First-principles data

Crystal, Space group, measured, Theory, Remark, Heat of formation [eV per atom]
La2CuSi, Pmm2, -, GGA-PBEsol, -, -0.4
rhombohedral Y₅N₄, R-3m, -, rVV10, -, -1.6
trigonal Zn₄SnTe₅, P3m1, -, MACE-MPA-0 (machine-learned potential), -, -0.4
hexagonal boron phosphide (BP), P-6m2, "BP (F-43m): formation enthalpy = -115 kJ/mol, or -0.598 eV per atom (give or take 0.024, from β-rhombohedral boron and white phosphorus, at 298 K, by fluorine combustion calorimetry)", GGA-PBEsol, -, 0.8
Be2Hg5Te7, R3m, -, r2SCAN meta-GGA, -, -0.2
tetragonal ordered In₀.₆Ga₀.₄N, I-4m2, -, r2SCAN meta-GGA, doubtful: two programs disagree under PBEsol, -0.3
TaW5, Cmmm, -, DFT-LDA, -, -0.1
orthorhombic AgZnAu₄Cd₂Ba₂, C222, -, r2SCAN+SOC, -, -0.5